Computed values

Within G0W0 from HSE06, Rb3SbSe2F4 (space group C2) is found to have a minimum direct G0W0 band gap (HSE06 starting point) of 4.28 eV and a minimum direct gap minus fundamental gap (G0W0 on HSE06) of 0.00 eV.
BaPtH4 (space group C2/c) was studied in G0W0 from HSE06, where its minimum direct G0W0 band gap (HSE06 starting point) equals 4.86 eV and its minimum direct gap minus fundamental gap (G0W0 on HSE06) equals 0.15 eV.
CsRbSn2O3 (space group R-3m) (start: HSE06) was studied in G0W0 from HSE06, where its minimum direct G0W0 band gap (HSE06 starting point) equals 2.67 eV and its minimum direct gap minus fundamental gap (G0W0 on HSE06) equals 0.00 eV.
Within G0W0 from HSE06, CsKTa2Se6 (space group Cm) (start: HSE06) is found to have a minimum direct G0W0 band gap (HSE06 starting point) of 0.80 eV and a minimum direct gap minus fundamental gap (G0W0 on HSE06) of 0.00 eV.
cubic Ca2Sn (space group Fm-3m) (start: HSE06) was studied in G0W0 from HSE06, where its minimum direct G0W0 band gap (HSE06 starting point) equals 1.60 eV and its minimum direct gap minus fundamental gap (G0W0 on HSE06) equals 0.23 eV. Experimentally, Ca2Sn (Pnma) has a band gap of 0.9 eV (298 K, from conductivity slope or optical absorption edge, not stated which).
Within G0W0 from HSE06, Ta3Cl7 (space group Cmce) (start: HSE06) is found to have a minimum direct G0W0 band gap (HSE06 starting point) of 2.51 eV and a minimum direct gap minus fundamental gap (G0W0 on HSE06) of 0.00 eV.
BaMgSbF (space group P4/nmm) (start: HSE06) was studied in G0W0 from HSE06, where its minimum direct G0W0 band gap (HSE06 starting point) equals 2.32 eV and its minimum direct gap minus fundamental gap (G0W0 on HSE06) equals 0.00 eV.
Rb2O (space group P42/mnm) (start: HSE06) was studied in G0W0 from HSE06, where its minimum direct G0W0 band gap (HSE06 starting point) equals 2.43 eV and its minimum direct gap minus fundamental gap (G0W0 on HSE06) equals 0.14 eV.
Within G0W0 from HSE06, tetragonal MgH2 is found to have a minimum direct G0W0 band gap (HSE06 starting point) of 7.49 eV and a minimum direct gap minus fundamental gap (G0W0 on HSE06) of 0.92 eV.
Ge2SeS3 (space group C2) (start: HSE06) was studied in G0W0 from HSE06, where its minimum direct G0W0 band gap (HSE06 starting point) equals 4.15 eV and its minimum direct gap minus fundamental gap (G0W0 on HSE06) equals 0.12 eV.
Ba4(Se2)(HF2)2F4 (space group P-1) was studied in G0W0 from HSE06, where its minimum direct G0W0 band gap (HSE06 starting point) equals 4.53 eV and its minimum direct gap minus fundamental gap (G0W0 on HSE06) equals 0.00 eV.
Within G0W0 from HSE06, Cs2SrH4 (space group I4/mmm) (start: HSE06) is found to have a minimum direct G0W0 band gap (HSE06 starting point) of 5.60 eV and a minimum direct gap minus fundamental gap (G0W0 on HSE06) of 0.00 eV.
MgSe (space group I-43m) was studied in G0W0 from HSE06, where its minimum direct G0W0 band gap (HSE06 starting point) equals 5.27 eV and its minimum direct gap minus fundamental gap (G0W0 on HSE06) equals 0.27 eV. In experiments on MgSe (zinc blende, F-43m), the band gap is 4.05 eV (300 K).
Within G0W0 from HSE06, BaBiF6 (space group C2) (start: HSE06) is found to have a minimum direct G0W0 band gap (HSE06 starting point) of 4.23 eV and a minimum direct gap minus fundamental gap (G0W0 on HSE06) of 0.13 eV.
Within G0W0 from HSE06, Föppl-structure Li2O2 is found to have a minimum direct G0W0 band gap (HSE06 starting point) of 6.77 eV and a minimum direct gap minus fundamental gap (G0W0 on HSE06) of 0.00 eV. Experimentally, it has an optical gap of 3.0 eV (powder, 295 K, UV/Vis diffuse reflectance).
Within G0W0 from HSE06, Sr2NF (space group R-3m) (start: HSE06) is found to have a minimum direct G0W0 band gap (HSE06 starting point) of 3.44 eV and a minimum direct gap minus fundamental gap (G0W0 on HSE06) of 0.08 eV.
Within G0W0 from HSE06, Cs2PbBrF5 (space group Cm) is found to have a minimum direct G0W0 band gap (HSE06 starting point) of 6.23 eV and a minimum direct gap minus fundamental gap (G0W0 on HSE06) of 0.02 eV.
NaSnP (space group P6_3mc) was studied in G0W0 from HSE06, where its minimum direct G0W0 band gap (HSE06 starting point) equals 2.05 eV and its minimum direct gap minus fundamental gap (G0W0 on HSE06) equals 0.69 eV.
Within G0W0 from HSE06, Cs2Sn2O3 (space group R-3m) (start: HSE06) is found to have a minimum direct G0W0 band gap (HSE06 starting point) of 2.54 eV and a minimum direct gap minus fundamental gap (G0W0 on HSE06) of 0.00 eV.
NaCl-type BaSe (start: HSE06) was studied in G0W0 from HSE06, where its minimum direct G0W0 band gap (HSE06 starting point) equals 4.03 eV and its minimum direct gap minus fundamental gap (G0W0 on HSE06) equals 0.24 eV. Measurements on it find a smallest direct gap of 3.66 eV (NaCl type, single crystal, 2 K, direct gap at X point).
Cs2AgBiCl6 double perovskite was studied in G0W0 from HSE06, where its minimum direct G0W0 band gap (HSE06 starting point) equals 4.88 eV and its minimum direct gap minus fundamental gap (G0W0 on HSE06) equals 1.11 eV.
CaO2 (space group C2/c) (start: HSE06) was studied in G0W0 from HSE06, where its minimum direct G0W0 band gap (HSE06 starting point) equals 7.72 eV and its minimum direct gap minus fundamental gap (G0W0 on HSE06) equals 0.71 eV.
CsMgH3 (space group R-3m) was studied in G0W0 from HSE06, where its minimum direct G0W0 band gap (HSE06 starting point) equals 5.91 eV and its minimum direct gap minus fundamental gap (G0W0 on HSE06) equals 0.58 eV.
LiCdSb (space group F-43m) (start: HSE06) was studied in G0W0 from HSE06, where its minimum direct G0W0 band gap (HSE06 starting point) equals 1.15 eV and its minimum direct gap minus fundamental gap (G0W0 on HSE06) equals 0.00 eV.
K2VAsO5 (space group Pm) (start: HSE06) was studied in G0W0 from HSE06, where its minimum direct G0W0 band gap (HSE06 starting point) equals 4.34 eV and its minimum direct gap minus fundamental gap (G0W0 on HSE06) equals 0.03 eV.
Within G0W0 from HSE06, RuPS (space group P2_1/c) (start: HSE06) is found to have a minimum direct G0W0 band gap (HSE06 starting point) of 2.16 eV and a minimum direct gap minus fundamental gap (G0W0 on HSE06) of 0.12 eV.
Within G0W0 from HSE06, Li3PrAs2 (space group P-3m1) (start: HSE06) (remark: 4f levels left out) is found to have a minimum direct G0W0 band gap (HSE06 starting point) of 1.70 eV and a minimum direct gap minus fundamental gap (G0W0 on HSE06) of 0.75 eV.
AgBiSnSe3 (space group P3m1) (start: HSE06) was studied in G0W0 from HSE06, where its minimum direct G0W0 band gap (HSE06 starting point) equals 0.75 eV and its minimum direct gap minus fundamental gap (G0W0 on HSE06) equals 0.26 eV.
NH4SnI5 (space group P-42m) (start: HSE06) was studied in G0W0 from HSE06, where its minimum direct G0W0 band gap (HSE06 starting point) equals 2.79 eV and its minimum direct gap minus fundamental gap (G0W0 on HSE06) equals 0.12 eV.
Within G0W0 from HSE06, orthorhombic Ca2Si (start: HSE06) is found to have a minimum direct G0W0 band gap (HSE06 starting point) of 0.92 eV and a minimum direct gap minus fundamental gap (G0W0 on HSE06) of 0.00 eV. In the lab, Ca2Si (Pnma) shows a band gap of 0.9 eV (298 K, from conductivity slope or optical absorption edge, not stated which).
Within G0W0 from HSE06, SrNH (space group Pnma) (start: HSE06) is found to have a minimum direct G0W0 band gap (HSE06 starting point) of 4.00 eV and a minimum direct gap minus fundamental gap (G0W0 on HSE06) of 0.00 eV.